1. CdP2 (Pna21): HSE06 theoretical direct band gap 2.43 eV [lab value: CdP2 (P43212): band gap = 2.02 eV (single crystal, 293 K)]
2. LiAlAsCl7 (P63mc): r²SCAN theoretical direct band gap 4.20 eV